Calculated properties

Calculations on tetragonal Mo2LaSrO8 (I-4) with r2SCAN+U yield a largest spin moment within a sphere of 0.45 μB.
Calculations on cubic SnPdCoTi (F-43m) with DFT-r2SCAN yield a largest spin moment within a sphere of 1.64 μB.
With r2SCAN+U, we obtain for gamma-FeLiO2 (I41/amd) a largest spin moment within a sphere of 3.96 μB. As measured, it has an ordered moment of 4.5 μB (tetragonal, for Fe, 77 K).
Calculations on monoclinic VSn2Ba3O9 (C2/m) with r2SCAN+U yield a largest spin moment within a sphere of 0.81 μB.
Calculations on Ti2Ge (Pnma) with DFT-r2SCAN yield a largest spin moment within a sphere of 0.47 μB and a best other order less best altermagnet of -3.2 meV per magnetic atom.
Calculations on monoclinic Ru3U2Si5 (C2/c) with DFT-r2SCAN yield a largest spin moment within a sphere of 2.12 μB and a best other order less best altermagnet of -15 meV per magnetic atom.
Calculations on Ca2CoPt4Ge3 (P-4m2) with DFT-r2SCAN yield a largest spin moment within a sphere of 2.07 μB.
With r2SCAN+rVV10, we obtain for monoclinic UCa2Cs3Se6 (C2/m) a largest spin moment within a sphere of 1.35 μB.
Calculations on hexagonal CrMgN2 (P63/mmc) with DFT-r2SCAN yield a largest spin moment within a sphere of 0.94 μB.
With DFT-r2SCAN, we obtain for hexagonal Ga2CrHf6 (P-62m) a largest spin moment within a sphere of 2.41 μB.
Calculations on Tl2MnNp2Se6 (C2/m) with r2SCAN+rVV10 yield a largest spin moment within a sphere of 4.41 μB.
Calculations on Pd2MnAl (P4/mmm) with DFT-r2SCAN yield a largest spin moment within a sphere of 4.18 μB. Measurements on Pd2MnAl (cubic, Pm-3m) find an ordered moment of 4.4 μB (for Mn, 4.2 K).
Calculations on cubic SnRuCoZr (F-43m) with DFT-r2SCAN yield a largest spin moment within a sphere of 1.47 μB.
With DFT-r2SCAN, we obtain for FeRh12Ir3 (P4/mmm) a largest spin moment within a sphere of 3.39 μB.
Calculations on orthorhombic SnCoFe2C (Cmmm) with DFT-r2SCAN yield a largest spin moment within a sphere of 2.29 μB.
With DFT-r2SCAN, we obtain for Fe2NiRh9 (P4/mmm) a largest spin moment within a sphere of 3.36 μB.
Calculations on CuTa2O6 (C2/m) with r2SCAN+U yield a largest spin moment within a sphere of 0.74 μB.
With r2SCAN+U, we obtain for tetragonal NbMnBa2O6 (I4/mmm) a largest spin moment within a sphere of 3.34 μB.
Calculations on orthorhombic MnLuRbS3 (Cmcm) with r2SCAN+rVV10 yield a largest spin moment within a sphere of 3.96 μB.
Calculations on V2Mn4Zn3C3 (C2/c) with DFT-r2SCAN yield a largest spin moment within a sphere of 2.61 μB, a mean spin splitting in the top 1 eV of filled states of 0.055 eV, a mean spin splitting in the bottom 1 eV of empty states of 0.051 eV, a largest spin polarisation of a current of 14 % and a best other order less best altermagnet of 12 meV per magnetic atom.
With r2SCAN+rVV10, we obtain for monoclinic RuNaH2Cl8 (C2/m) a largest spin moment within a sphere of 1.77 μB.
Calculations on trigonal VPuTlCl6 (P-31c) with r2SCAN+U yield a largest spin moment within a sphere of 4.72 μB.
With r2SCAN+U, we obtain for monoclinic Mo2Fe2KO10H3 (C2/m) a largest spin moment within a sphere of 3.44 μB, a mean spin splitting in the top 1 eV of filled states of 0.041 eV, a mean spin splitting in the bottom 1 eV of empty states of 0.042 eV and a best other order less best altermagnet of 0.0 meV per magnetic atom.
With DFT-r2SCAN, we obtain for orthorhombic RuSrO3 (C2221) a largest spin moment within a sphere of 0.87 μB, a mean spin splitting in the top 1 eV of filled states of 0.013 eV, a mean spin splitting in the bottom 1 eV of empty states of 0.003 eV and a best other order less best altermagnet of 24 meV per magnetic atom. As measured, RuSrO3 (Pnma) has an ordered moment of 1.4 μB (for Ru, neutron powder diffraction).
Calculations on tetragonal ZnLa4Ca (P4/mmm) with DFT-r2SCAN yield a largest spin moment within a sphere of 0.09 μB.
Calculations on PuMoB4 (Pbam) with DFT-r2SCAN yield a largest spin moment within a sphere of 4.34 μB and a best other order less best altermagnet of -52 meV per magnetic atom.
Calculations on CaCr6Ge6 (Amm2) with DFT-r2SCAN yield a largest spin moment within a sphere of 2.95 μB.
With DFT-r2SCAN, we obtain for orthorhombic Co2Zr3Sc (Pmc21) a largest spin moment within a sphere of 1.10 μB, a mean spin splitting in the top 1 eV of filled states of 0.033 eV, a mean spin splitting in the bottom 1 eV of empty states of 0.026 eV and a best other order less best altermagnet of 1.4 meV per magnetic atom.
With DFT-r2SCAN, we obtain for orthorhombic Al2Au6Cr (Fmmm) a largest spin moment within a sphere of 3.56 μB.
With DFT-r2SCAN, we obtain for tetragonal ZnTi2ScN (P4/mmm) a largest spin moment within a sphere of 0.22 μB.
With DFT-r2SCAN, we obtain for tetragonal GaPd5Mn (P4/mmm) a largest spin moment within a sphere of 4.18 μB.
With DFT-r2SCAN, we obtain for tetragonal PtIr4V5 (P4/mmm) a largest spin moment within a sphere of 0.68 μB.